First-principles data

Calculations on Hf2ZrV2Se10 (No. 160) with PBEsol yield a near-EF spin polarization of 41.81 % and a largest local magnetic moment (spin contribution) of 1.777 Bohr magnetons. With PBEsol, we obtain for Ba2CaIrO6 (Fm-3m) a near-EF spin polarization of 25.78 % and a largest local magnetic moment (spin contribution) of 1.283 Bohr magnetons. Calculations on PrCu3C2 (P6/mmm) with LDA yield a near-EF spin polarization of 73.06 % and a largest local magnetic moment (spin contribution) of 2.062 Bohr magnetons. Calculations on Sr2RuHfO6 (No. 123) with TPSS (remark: doubtful) yield a near-EF spin polarization of -79.83 %. With PBEsol, we obtain for Cr4CN3 (No. 221) (remark: not the ground state; doubtful) a near-EF spin polarization of 30.10 %, a C11 of 573.8 GPa, a C12 of 153.2 GPa, a polycrystalline Poisson's ratio ν (Hill average) of 0.302 and a longitudinal acoustic velocity (polycrystalline average) of 8.462 km/s. With PBE, we obtain for Ba2SnRuO6 (No. 123) a near-EF spin polarization of -21.38 %. Calculations on TaVO4 (No. 65) (pressurized to 5 GPa) with r2SCAN yield a near-EF spin polarization of 93.34 % and a largest local magnetic moment (spin contribution) of 1.770 Bohr magnetons. Calculations on TiAlO3 (No. 148) with PBEsol yield a near-EF spin polarization of 97.29 %, a largest local magnetic moment (spin contribution) of 0.828 Bohr magnetons and an E − E(R32) of -25.86 meV atom⁻¹. Calculations on CoAu2InSn (No. 156) with PBE yield a near-EF spin polarization of -55.33 % and a largest local magnetic moment (spin contribution) of 1.640 Bohr magnetons. With PBE, we obtain for CoIrGeSi (No. 25) (remark: doubtful) a near-EF spin polarization of -26.56 %. With PBEsol, we obtain for Mg2LaNi9 (No. 166) (+1% biaxial (0001) strain at constant perpendicular cell length) (remark: doubtful) a near-EF spin polarization of -24.26 %. With PBE, we obtain for VAl3N (No. 221) (using the VFe3N cell parameters) (remark: doubtful) a near-EF spin polarization of -67.05 %. With PBEsol, we obtain for cubic perovskite BaRuO3 (Pm-3m) (on the lattice of BaFeO3) a near-EF spin polarization of 1.75 %. With LDA, we obtain for Ti3Co3Ge2Si (No. 189) (under biaxial strain of +1% in the (0001) plane) a near-EF spin polarization of 8.72 % and a largest local magnetic moment (spin contribution) of 0.303 Bohr magnetons. With PBEsol, we obtain for C15 ZrFe2 a near-EF spin polarization of -17.12 % and a largest local magnetic moment (spin contribution) of 1.710 Bohr magnetons. Measurements on ZrFe2 (Fd-3m) find an ordered moment of 1.56 μB (MgCu2 type, for Fe). Calculations on PbSnHfRuO6 (No. 216) with PBE (remark: doubtful: the average over energy may be far from the value at the Fermi level itself, and can even change the other way) yield a near-EF spin polarization of -84.41 %. With PBEsol, we obtain for CrNb3S6 (No. 182) (under biaxial strain of +1% in the (10-10) plane) a near-EF spin polarization of 55.74 %, a largest local magnetic moment (spin contribution) of 2.512 Bohr magnetons and a mean in-plane stress (negative in compression) of 1.957 GPa. Calculations on Ru3HgC (Pm-3m) (-3% uniaxial strain along [110]) with r2SCAN (remark: doubtful) yield a near-EF spin polarization of -12.89 % and a largest local magnetic moment (spin contribution) of 0.757 Bohr magnetons. Calculations on Fe3Co4Ni2Si3 (No. 164) with r2SCAN yield a near-EF spin polarization of -36.94 % and a largest local magnetic moment (spin contribution) of 3.068 Bohr magnetons. Calculations on CeTi2Ga2Sb (No. 99) (pressurized to 0.5 GPa) with PBE yield a near-EF spin polarization of 44.98 % and a largest local magnetic moment (spin contribution) of 0.720 Bohr magnetons. With PBEsol, we obtain for MnPtNi2 (Pmmm) (remark: not the ground state; doubtful) a near-EF spin polarization of 17.14 %. Calculations on VNb2TaO8 (P2/m) (-0.5% biaxial strain in the (100) plane) with PBE yield a near-EF spin polarization of 33.92 %. Calculations on NiBNP (No. 187) (using the FeBNP cell parameters) with LDA (remark: doubtful: it relaxed to a cell whose proportions differ from the given one's by over 8%) yield a near-EF spin polarization of 10.24 %. Calculations on Co2PtAl2 (No. 139) with PBE yield a near-EF spin polarization of -60.06 % and a largest local magnetic moment (spin contribution) of 1.276 Bohr magnetons. With PBE, we obtain for ZrCr3N4 (No. 65) (pressurized to 9 GPa) a near-EF spin polarization of 40.16 % and a largest local magnetic moment (spin contribution) of 2.594 Bohr magnetons. With PBE, we obtain for LiCo6B4 (No. 187) (using the LiCo6P4 cell parameters) a near-EF spin polarization of -57.19 % and a largest local magnetic moment (spin contribution) of 1.267 Bohr magnetons. Calculations on Co8Si3Ge (No. 6) (uniaxial strain ε = -3% along [010]) with PBEsol yield a near-EF spin polarization of -4.87 %, a largest local magnetic moment (spin contribution) of 0.273 Bohr magnetons, an energy relative to the unstrained structure of 8.983 meV atom⁻¹ and a σ_uniaxial (tensile > 0) of -8.877 GPa. With PBE, we obtain for iron(II) chloride (No. 136) (-2.4% biaxial (001) strain at constant perpendicular cell length) (remark: not the ground state) a near-EF spin polarization of -100 %, a largest local magnetic moment (spin contribution) of 3.475 Bohr magnetons and a mean in-plane stress (negative in compression) of -2.572 GPa. In the lab, unstrained FeCl2 (R-3m) shows an ordered moment of 4.5 μB (for Fe, neutron diffraction). Calculations on Sr2ZrRuO6 (No. 87) (under biaxial strain of -3% in the (001) plane) with r2SCAN yield a near-EF spin polarization of -100 %, a largest local magnetic moment (spin contribution) of 1.451 Bohr magnetons and a mean in-plane stress (negative in compression) of -10.54 GPa. With PBEsol, we obtain for ScFeO3 (P4mm) (remark: not the ground state) a near-EF spin polarization of -18.90 % and a largest local magnetic moment (spin contribution) of 3.770 Bohr magnetons. When ScFeO3 (R3c) is measured, the ordered moment is 3.71 μB (for Fe, roughly, at 5 K). With rev-vdW-DF2, we obtain for CrVAs2Cl2 (No. 187) (uniaxial strain ε = +0.5% along [11-20]) a near-EF spin polarization of 27.22 % and a σ_uniaxial (tensile > 0) of 0.521 GPa. Calculations on HfNb2VO8 (No. 65) (+1.6% [001] uniaxial strain, lateral dimensions fixed) with PBEsol yield a near-EF spin polarization of 65.61 %, a largest local magnetic moment (spin contribution) of 1.515 Bohr magnetons, an energy relative to the unstrained structure of 3.170 meV atom⁻¹ and a σ_uniaxial (tensile > 0) of 5.835 GPa.